First-principles data

Q: What does HSE03 give for Cs5Cl4I (P4/mmm)?
A: The calculated smallest direct gap is 4.838 eV.

Q: What does HSE06@PBE give for cubic strontium hafnate?
A: The calculated smallest direct gap is 5.875 eV.
In the lab, SrHfO3 (Pnma) shows a band gap of 6.1 eV (film, spectroscopic ellipsometry).

Q: What does HSE06@PBE give for Na3LiS4 (P-3m1) (ε_biax = -1.2% in the (0001) plane)?
A: The calculated smallest direct gap is 2.353 eV.

Task: estimate the PBE0 result for Ge2SbScTe5 (P3m1) (+1.2% biaxial strain in the (0001) plane).
Answer: calculated smallest direct gap 1.279 eV

Q: What does HSE06+D3(BJ) give for PbZn2N2 (P-3m1)?
A: The calculated smallest direct gap is 0.186 eV.

Q: What does HSE06@PBE give for Pb4S2SeTe (Pmm2) (remark: doubtful: the step to a band edge, which was taken from another method's bands, may not hold here)?
A: The calculated smallest direct gap is 0.682 eV.

Q: What does PBE0@PBE give for LiGaF4 (R-3m)?
A: The calculated smallest direct gap is 7.576 eV.

Q: What does HSE06@PBE give for CdZnSn2O6 (R3) (-1.5% [11-20] uniaxial strain)?
A: The calculated smallest direct gap is 3.011 eV.

Task: estimate the B3LYP result for TiGeO4 (Cmmm).
Answer: calculated smallest direct gap 3.047 eV

Task: estimate the revPBE result for GaAl2P3 (Cm).
Answer: calculated smallest direct gap 1.821 eV

Q: What does r²SCAN give for tetragonal BaTiO3 (P4mm) (on the lattice of PbTiO3)?
A: The calculated smallest direct gap is 2.917 eV.
As measured, unstrained BaTiO3 (tetragonal, P4mm) has a smallest direct gap of 3.13 eV (single crystal, 298 K, from k^2 extrapolation, optical absorption edge).

Q: What does HSE06@PBE give for Zn2PI (R3m) (under 0.5 GPa pressure)?
A: The calculated smallest direct gap is 1.839 eV.

Task: estimate the r2SCAN+D4 result for InGaS3 (Cm) (ε_biax = +0.75% in the (010) plane).
Answer: calculated smallest direct gap 1.704 eV
As measured, unstrained InGaS3 (P61) has a band gap of 2.73 eV (imaging spectroscopic ellipsometry).

Task: estimate the RPBE result for NaLiSb2F12 (R-3m) (ε_biax = +0.8% in the (10-10) plane).
Answer: calculated smallest direct gap 3.988 eV

Q: What does HSEsol give for cubic perovskite lead metastannate?
A: The calculated smallest direct gap is 4.071 eV.
As measured, PbSnO3 (Fd-3m) has a band gap of 2.8 eV (powder, UV-vis diffuse reflectance).

Q: What does HSE give for trigonal Se (P3221)?
A: The calculated smallest direct gap is 1.136 eV.
When Se (P3221) is measured, the smallest direct gap is 1.95 eV (at an unstated temperature).

Task: estimate the GGA-PBE result for HfTiO4 (Cm) (+1% uniaxial strain along [010]).
Answer: calculated smallest direct gap 3.153 eV

Q: What does HSE06@PBE give for rhombohedral cesium germanium chloride (ε_biax = +0.75% in the (0001) plane)?
A: The calculated smallest direct gap is 2.842 eV.

Q: What does GGA-PBE give for Mg2Zn2TeSe3 (Fmm2) (+0.75% biaxial strain in the (001) plane)?
A: The calculated smallest direct gap is 1.516 eV.

Task: estimate the HSE06@PBE result for Zn2STe (P3m1) (at 1.5 GPa).
Answer: calculated smallest direct gap 1.036 eV

Q: What does vdW-DF give for SrAl2TiO6 (R32)?
A: The calculated smallest direct gap is 1.869 eV.

Task: estimate the GGA-PBE result for CsCaBr3 (cesium calcium bromide) (P63/mmc).
Answer: calculated smallest direct gap 4.276 eV

Task: estimate the PBE0 result for Ga2PSb (P-4m2) (in the unit cell of In2PSb) (remark: doubtful: the run may have ended in a false, metastable or unconverged electronic or spin state).
Answer: calculated smallest direct gap 0.559 eV

Q: What does r²SCAN give for In3GaSe4 (I-42m) (+1.5% uniaxial strain along [001], other dimensions held)?
A: The calculated smallest direct gap is 0.247 eV.

Q: What does PBE0@PBE give for fergusonite yttrium niobate?
A: The calculated smallest direct gap is 6.468 eV.
As measured, it has a band gap of 4.55 eV (monoclinic fergusonite, powder, UV-vis diffuse reflectance).

Task: estimate the GGA-PBE result for NaLiNb2O6 (R3).
Answer: calculated smallest direct gap 3.225 eV

Task: estimate the PW91 result for α-PbO2-type germanium dioxide.
Answer: calculated smallest direct gap 1.504 eV
In the lab, GeO2 (rutile, P42/mnm) shows a band gap of 4.68 eV.

Q: What does GGA-PBEsol give for wurtzite aluminum arsenide (P63mc)?
A: The calculated smallest direct gap is 1.703 eV.
In the lab, AlAs (phase not stated) shows a smallest direct gap of 3.1 eV (2 K).

Task: estimate the HSE06@PBE result for rock-salt strontium telluride (ε_biax = -0.8% in the (001) plane).
Answer: calculated smallest direct gap 3.179 eV
When unstrained SrTe (Fm-3m) is measured, the smallest direct gap is 3.6 eV (optical spectroscopy).

Q: What does PBE+D3(BJ) give for AlPO4 (aluminum phosphate) (I-4)?
A: The calculated smallest direct gap is 5.793 eV.

Task: estimate the PBE0 result for HfSn3O8 (Pm) (uniaxial [100] strain of +1.6%, laterally clamped).
Answer: calculated smallest direct gap 4.709 eV

Q: What does PBE+D3(BJ) give for SiSe2 (Ibam) (on the lattice of SiS2)?
A: The calculated smallest direct gap is 1.559 eV.